LaNbO<sub>4</sub> in I4<sub>1</sub>/a, #88 by TM -> average volume per atom 14 Å^3/atom; vs experimental value: LaNbO4 (C2/c): volume 13.95 Å³/atom (diffraction)
LaTiPd<sub>2</sub>Zn in I-4m2, #119 by SevenNet-l3i5 (machine-learned potential) -> average volume per atom 20 Å^3/atom
W2Ti in Cmmm by r²SCAN -> average volume per atom 16 Å^3/atom
Cd<sub>2</sub>Ga<sub>2</sub>S<sub>5</sub> in P-3m1, #164 by BEEF-vdW -> average volume per atom 23 Å^3/atom
CdHg<sub>2</sub>Zn<sub>2</sub>S<sub>5</sub> in R3m, #160 by r²SCAN+D3(BJ) -> average volume per atom 23 Å^3/atom
thortveitite (Sc<sub>2</sub>Si<sub>2</sub>O<sub>7</sub>) by SCAN+rVV10 -> average volume per atom 11 Å^3/atom; vs experimental value: volume 11.47 Å³/atom (diffraction)
Hf<sub>3</sub>CN<sub>2</sub> in I4/mmm, #139 by DFT-LDA -> average volume per atom 11 Å^3/atom
MgAg<sub>2</sub>Zn<sub>3</sub> in P6/mmm, #191 by HSE -> average volume per atom 18 Å^3/atom
YHBrI in P6<sub>3</sub>mc, #186 by r²SCAN+D3(BJ) -> average volume per atom 24 Å^3/atom
2H-WS<sub>2</sub> in P6<sub>3</sub>/mmc, #194, under 2 GPa pressure by r²SCAN+rVV10 -> average volume per atom 17 Å^3/atom; vs experimental value: WS2 (P63/mmc) at ambient pressure: volume 17.68 Å³/atom (diffraction)
KNa<sub>2</sub>P in Pmmn, #59 by PET-OMat-S (machine-learned potential) -> average volume per atom 29 Å^3/atom
In<sub>2</sub>AlP<sub>2</sub>As in I-4m2, #119, under 3 GPa pressure by r²SCAN -> average volume per atom 24 Å^3/atom
PtNiTe<sub>4</sub> in P2/m, #10 by vdW-DF-C09 -> average volume per atom 24 Å^3/atom
SrGaN in P4/nmm, #129 by r²SCAN -> average volume per atom 19 Å^3/atom
Pb3Sn2S5 in R-3m by GGA-PBEsol -> average volume per atom 25 Å^3/atom
Zr<sub>2</sub>Ta<sub>2</sub>AgAu in P4mm, #99 by HSE -> average volume per atom 19 Å^3/atom
Ta<sub>6</sub>NiPt in Pm-3, #200 by HISS -> average volume per atom 17 Å^3/atom
VPd<sub>2</sub>Ag in P4/mmm, #123 by BLYP -> average volume per atom 16 Å^3/atom
In<sub>2</sub>Ga<sub>2</sub>PAs<sub>3</sub> in R3m, #160, under 2 GPa pressure by DFT-LDA -> average volume per atom 24 Å^3/atom
CdCl<sub>3</sub> in C2, #5 by N12 (remark: doubtful: it relaxed to a cell whose proportions differ from the given one's by over 8%) -> average volume per atom 42 Å^3/atom
NaLiSO<sub>4</sub> in I-4, #82 by r²SCAN -> average volume per atom 13 Å^3/atom; vs experimental value: NaLiSO4 (P31c): volume 11.83 Å³/atom (296 K, diffraction)
Mg<sub>2</sub>BiAsO<sub>6</sub> in Cmcm, #63 by mBEEF -> average volume per atom 13 Å^3/atom
LaAlSe2 in Pmn21 by AM05 -> average volume per atom 23 Å^3/atom
TiAl3-type Pd3In in I4/mmm, at 2.5 GPa by vdW-DF2 -> average volume per atom 18 Å^3/atom
W<sub>2</sub>Ru<sub>2</sub>CuAl<sub>3</sub> in P4mm, #99 by GGA-PBEsol -> average volume per atom 14 Å^3/atom
Al<sub>4</sub>Se<sub>3</sub>S in Cm, #8 by PET-OMAD-S+D3(BJ) (machine-learned potential) -> average volume per atom 23 Å^3/atom
Ti<sub>2</sub>MoRuN<sub>2</sub> in Imm2, #44 by optPBE-vdW -> average volume per atom 12 Å^3/atom
rock-salt BaO in Fm-3m, +0.8% uniaxial strain along [001] by r²SCAN -> average volume per atom 21 Å^3/atom
TiNiZnIn in F-43m, #216 by optB88-vdW -> average volume per atom 15 Å^3/atom
Mo<sub>2</sub>BGe in P6<sub>3</sub>/mmc, #194 by r²SCAN+SOC -> average volume per atom 14 Å^3/atom
Sc<sub>2</sub>NiAg in Fm-3m, #225 by r²SCAN -> average volume per atom 18 Å^3/atom
Cu<sub>3</sub>N in Pm-3m, #221 by CAM-B3LYP -> average volume per atom 14 Å^3/atom; vs experimental value: volume 13.87 Å³/atom (diffraction)